According to r²SCAN, B₄NbTa₂ [No. 71] has a G of 224 GPa and a Young's modulus of 538 GPa.
According to r²SCAN, AgY₄ [No. 87] has a density of 5.18 g/cc, a decomposition energy (negative if stable) of 46 meV/atom, a cohesive energy of the solid of 3.96 eV/atom and a Fermi-level density of states of 0.97 per eV per atom.
At the r²SCAN level, Cu16Ga15CrSe24S8 [P1] shows a formation enthalpy of -0.59 eV/atom.
According to r²SCAN, the (1 3 1) Al₂GeMn₃ surface [No. 65] has a γ_surf of 1.25 J/m2.
At the r²SCAN level, MoNNb [No. 129] shows a volume of 12.4 Å3/atom.
According to G0W0 from r2SCAN, AsBeFO₄Sr [No. 9] has a one-shot GW band gap of 7.91 eV.
At the the study of a defect (r2SCAN, along one configuration coordinate) level, a Cd-for-In substitution in indium monosulfide [No. 58] shows a total Huang-Rhys (HR) factor of the defect centre of 18.5 and an acceptor-related photoluminescence bandwidth (room temperature) of 0.38 eV.
At the r2SCAN+rVV10 level, Mg4TeSe3 [R3m] (remark: another defect is cheaper) shows a minimum anti-site pair energy of 6.64 eV.
According to r²SCAN, Al₃MoRu₄ [No. 229] has a volume of 13.7 Å3/atom.
According to r2SCAN+rVV10, the (100) surface of BiIn3S6 [P21/m] has an ionization potential (IP) of 6.43 eV.
At the r²SCAN level, the (1 3 0) HfOTi₂ surface [No. 65] shows a γ_surf of 2.30 J/m2.
At the r2SCAN+U level, CoK₂O₇V₂ [No. 113] shows a density of 2.92 g/cc and a decomposition energy (negative if stable) of -29 meV/atom.
According to r2SCAN+rVV10, Ga₂NiSe₄ [No. 164] has a formation enthalpy of -0.61 eV/atom.
At the r²SCAN level, CaO₇₂Sr₁₁V₂₄ [No. 6] shows a formation enthalpy of -2.82 eV/atom.
At the r2SCAN+rVV10 level, the (1 1 1) C15 Fe₂Y surface [No. 227] shows an E_vac − E_F of 2.93 eV.
At the r2SCAN+rVV10 level, PbSe₂Sn [No. 166] shows a volume of 27.9 Å3/atom.
At the HSE06 level, C2HCl5 [P21/c] shows a theoretical lowest direct bandgap of 6.18 eV.
According to r²SCAN, the (2 1 0) FeB-type NdPt surface has a γ_surf of 1.02 J/m2.
At the r²SCAN level, antiperovskite NNd₃Pb shows a volume of 25.3 Å3/atom.
At the r²SCAN level, Zr3V(P2O7)4 [P1] shows a volume of 14.3 Å3/atom.
At the r²SCAN level, the (112̄0) O₆RuSr₄ surface [No. 167] (remark: on (11−20), C next to Sr, H to O and Sr) shows an E_a(CH₄* dissociation, r2SCAN) of 0.90 eV, an E_a(CH₄(g) dissociative adsorption, r2SCAN) of 0.718 eV and a TS energy for CH₄ bond scission calculated with the r2SCAN meta-GGA of 0.72 eV.
According to HSE06, Au₂BaIn₂ [No. 62] has a theoretical energy band gap of 0.00 eV.
According to r²SCAN, HN₈Zr₈ [No. 216] (no spin) has a volume of 11.5 Å3/atom.
According to r2SCAN0, Ba₂₄O₃₂Sr₇Yb [No. 160] has a net magnetization of 0.00 Bohr magnetons per atom.
In the lab, Pt2Pu (Fd-3m) shows a volume of 18.53 Å³/atom (diffraction). According to r²SCAN, cubic Laves phase Pt₂Pu has a volume of 19.1 Å3/atom.
According to G0W0 from r2SCAN (with r2SCAN's spin-orbit coupling added), La₂O₄Sr [No. 227] has a theoretical smallest direct gap from G0W0 with spin-orbit coupling of 5.56 eV and a theoretical offset of the smallest direct gap above the band gap in G0W0 with SOC of 0.00 eV.
According to r2SCAN+rVV10, Ga₂O₅Sr₂ [No. 55] (remark: with most of the surface rearranged) has an elongation of the equilibrium crystal habit of 1.05, a flatness of the equilibrium crystal habit of 1.04, a Wulff area fraction of the main facet family of 35 %, an average surface energy γ_avg of the Wulff particle of 1.203 J/m2, a formation energy of a 5 nm nanoparticle of -2.483 eV/atom and a Wadell sphericity of the Wulff polyhedron of 0.95.
According to r²SCAN, the (110) surface of spinel MgSc2Se4 [Fd-3m] (remark: on (110), next to Sc and Se) has an E_a(H₂* dissociation, r2SCAN) of 1.07 eV, an E_a(H₂(g) dissociative adsorption, r2SCAN) of 0.881 eV, an energy of dissociatively adsorbed H₂ with adjacent fragments, using the r²SCAN functional of 0.70 eV and a TS energy for H₂ bond scission calculated with the r2SCAN meta-GGA of 0.88 eV.
At the r²SCAN level, Mg₂Sc₂Y [No. 139] shows a volume of 25.5 Å3/atom.
At the r²SCAN level, a neutral vacancy on the Mn sublattice in InMnPt₅ [No. 123] (Mn-rich) shows an energy of formation of 2.84 eV.
According to r²SCAN, AgBi₂Y [No. 129] has a formation enthalpy of -0.51 eV/atom.
At the the study of adsorption in HSE06+D4 (starting from r2SCAN's structures) level, the (1 1 1) O₇Sc₂Ti₂ surface [No. 12] shows an OH adsorption energy (HSE06+D4) of 1.531 eV.